DFT results

Pb3CdS4 (R-3m), (11-20) surface, 10.4 Å film by DFT (PBE) => specific surface energy 0.32 J/m^2
trigonal Zr10Al6O (#162), neutral Zr vacancy (V_{Zr}) (site 3 of 3), 34-atom host supercell, chemical potentials taken from the elemental phases by DFT (PBE) => defect formation enthalpy ΔHf 2.16 eV
hexagonal AlZr (#187), (11-20)-oriented surface, 7.7 Å thick layer by vdW-DF => calculated band gap 0.00 eV [experiment: bulk AlZr (Cmcm): band gap = 0 eV (metallic, no gap)]
TaAs2 (C2/m), (110) surface, 9.5 Å film by DFT (PBE) => average nearest-neighbor distance ⟨dNN⟩ 2.619 angstrom, z_max − z_min of the slab's atomic positions 8.657 angstrom, minimum interatomic distance 2.452 angstrom
orthorhombic Ti2N2O (#36), (0 1 0)-oriented surface, 12.0 Å thick layer by DFT (PBEsol) => calculated band gap 2.00 eV
orthorhombic MgZnCd2F8 (#71) by DFT (PBE) => calculated band gap 3.47 eV
BiSb3Te6 (Pm), sheet, 1 layer by DFT-LDA => calculated band gap 0.74 eV [experiment: bulk BiSb3Te6 (alloy, R-3m): band gap = 0.17 eV (FTIR absorption edge)]
cubic GeSb (#225), (0 0 1)-oriented surface, 8.6 Å thick layer by DFT (PBEsol) => E_vac − EF 4.42 eV
tetragonal ThAu2Al2 (#129), neutral Th vacancy (V_{Th}), 30-atom host supercell, chemical potentials taken from the elemental phases by PET-OMat-S (machine-learned potential) => defect formation enthalpy ΔHf 3.54 eV
rhombohedral SiC (#166), (11-20)-oriented surface, 7.7 Å thick layer by non-SCC DFTB (tight binding) => specific surface energy 2.37 J/m^2 [experiment: SiC (phase not stated): mean surface energy = 2.8 J/m² (ceramic)]
orthorhombic TaNb2CN2 (#44), (0 1 0)-oriented surface, 4.4 Å thick layer by r2SCAN meta-GGA => calculated band gap 0.00 eV
L10 CoPt (#123), (1 1 0)-oriented surface, 9.5 Å thick layer by rVV10 => DOS within ~0.2 eV of EF 1.374 states/eV per atom, spin polarisation in the vicinity of the Fermi level -67.94 %, largest on-site spin moment 2.011 μ_B
monoclinic WMoSTe3 (#12) by DFT-LDA => heat of formation -0.39 eV/atom
tetragonal Hf2TiC3 (#139), B substitutional on C (B_{C}) (next to 5 Hf and 1 Ti), 1/15 substitution by r2SCAN meta-GGA => DOS within ~0.4 eV of EF 0.164 states/eV per atom
CoNiCu (P3m1) by EAM (force field) => K0 155 GPa
KRb2Au3Sb2 (R-3m) by PET-MAD-S 1.6 (machine-learned potential) => heat of formation -0.53 eV/atom
beta-Si3N4, O substitutional on N (O_{N}) (site 2 of 2), 4.17% O doping by revPBE (remark: doubtful: the moment doesn't fit the electron count, so bands are partly filled on this k-mesh) => calculated largest gap near EF 4.176 eV, calculated energy of the lowest unoccupied state relative to the highest occupied state 0.000 eV [experiment: undoped Si3N4 (amorphous): band gap = 5.0 eV (approximate value)]
rhombohedral ScGa2AlO6 (#146) by PW91 => harmonic mean of the directional hole effective masses 2.181 m₀, alloy formation enthalpy from the R3 parent compounds Sc3AlO6 and Ga3AlO6 12.41 meV atom⁻¹
cubic KRb2Bi (#216) by PBE+D3 => heat of formation -0.37 eV/atom
trigonal CsLi3S2 (#164), P substitutional on S (P_{S}), 1/12 substitution by DFT (PBE) => cell spin magnetic moment 1 μ_B, largest on-site spin moment 0.269 μ_B
BN, thin (10-10)-oriented layer, roughly 9 Å in thickness, outermost B sites occupied by In by PBE0@PBE (remark: doubtful: the step to a band edge, which was taken from another method's bands, may not hold here) => CBM depth below vacuum 4.29 eV
monoclinic Ge5Si2C5 (#6) by DFT (PBEsol) => heat of formation 0.48 eV/atom
alpha-Ga2O3 (#167), (0001)-oriented surface, 6.7 Å thick layer by r²SCAN+D3(BJ) => CBM depth below vacuum 3.55 eV [experiment: Ga2O3 (C2/m): electron affinity = 4 eV]
sudovikovite (PtSe2), Bi substitutional on Se (Bi_{Se}), +1.6% (0001) epitaxial strain, dopant fraction 1/18 by DFT-LDA (remark: doubtful: it includes the strain energy of another functional's geometry) => substitution energy 0.24 eV